First-principles data

Calculations on CsRbH₄N₂ (space group #6) (+3% biaxial strain in (001), no Poisson relaxation) with PBEsol (remark: without LO-TO splitting) yield a highest Γ-point phonon frequency of 3353 cm-1.
Calculations on Ti₃Sn (space group #221) (under uniaxial strain of +0.5% in the [111] direction) with r2SCAN yield a frequency of the lowest Γ-point optical mode (negative values denote imaginary frequencies) of 160.1 cm-1.
With HSE06, we obtain for ZrPdSn (space group F-43m) (+2% biaxial strain in the (111) plane) a mean atomic volume of 21.8 A^3/atom. When unstrained ZrPdSn (F-43m) is measured, the volume is 21.05 Å³/atom (diffraction).
Calculations on SrCdOTe (space group #186) with vdW-DF2 (remark: without LO-TO splitting) yield a highest Γ-point phonon frequency of 452 cm-1.
Calculations on GeSi2 (space group P-3m1) with Tersoff (force field) yield a mean atomic volume of 20.8 A^3/atom.
Calculations on ZrAlC (space group #129) with PBEsol yield a resistivity ρ at 300 K of 16.0 uOhm cm.
Calculations on In₂Ga₃Sb₅ (space group #160) with PET-OMAD-S (machine-learned potential) yield a Hill shear modulus of 22.53 GPa, an isotropic Young's modulus in the Voigt–Reuss–Hill (VRH) scheme of 57.86 GPa, a C11 of 77.83 GPa, a C12 of 28.45 GPa, a C13 of 25.37 GPa and a C33 of 88.05 GPa.
With r2SCAN, we obtain for ScGaN₂ (space group #166) (under uniaxial strain of -2% in the [0001] direction) a cell length a of 3.130 Å, a lattice parameter c of 14.57 Å, a D_calc of 5.749 g/cc, an average nearest-neighbour interatomic distance of 2.163 Å, a d_min(Ga–first shell) of 2.148 Å and a maximum first-shell Ga–neighbour separation r_max of 2.148 Å.
Calculations on delta-tungsten mononitride ((101̄0)-plane biaxial strain: +2%) with SevenNet-0 (machine-learned potential) yield a frequency of the lowest Γ-point optical mode (negative values denote imaginary frequencies) of 217.0 cm-1.
Calculations on Au₂CuSbSe₄ (space group #121) (P = 0.5 GPa) with TM yield a density of states within about 0.2 eV of the Fermi energy of 0.455 states/eV per atom.
Calculations on Sr₂Ir₃Ge (space group #166) with r2SCAN yield a mean atomic volume of 19.1 A^3/atom.
With N12, we obtain for Cd4ZnSe5 (space group I-4m2) a me* of 0.07 m_0.